DFT results

formula, space group, case, method, remark, result, lab value
Ba2AgLiTe2F2, P-4m2, shear strain of +6.75% between the [001] and [100] directions, G0W0+BSE, -, spectral reflectance at 589 nm 17.06 %; refractive index at 589 nm 2.407, -
Mn8Ge, I4/mmm, biaxially strained by -0.8% in the (001) plane, DFT (r2SCAN), -, N(E) within ~0.2 eV of E_F 1.087 states/eV per atom; ΔE vs. the undeformed cell 1.157 meV per atom; average in-plane stress (tensile positive) -2.293 GPa, -
In3Al2BSb6, P3m1, -, DFT (r2SCAN), -, formation energy from the elements -0.01 eV/atom, -
kesterite-type copper zinc germanium sulfide, -, -, optB88-vdW, -, theoretical E_g 0.41 eV, "band gap = 2.25 eV (single crystal, spectroscopic ellipsometry at room temperature)"
Rb3KIn4As4H4, R3m, -, DFT (PBEsol), doubtful, hole eff. mass (directional harmonic avg.) 0.162 m_0, -
MnRh2Ga4, P4/mmm, -, optB88-vdW, doubtful: it includes the strain energy of another functional's geometry, formation energy from the elements -0.36 eV/atom, -
TaWMo3, Cm, biaxially strained by -3.6% in the (001) plane, DFT (r2SCAN), -, lattice constant a 12.64 Å; unit cell dimension b 4.332 Å; unit cell dimension c 2.893 Å; ρ 13.81 g/cm³; mean NN distance 2.647 Å; shortest bond length from Ta to its first coordination sphere 2.679 Å, -
Ba3Co2O6, I4/mmm, -, DFT (r2SCAN), -, maximum spin magnetic moment on a single atom 2.750 μB, -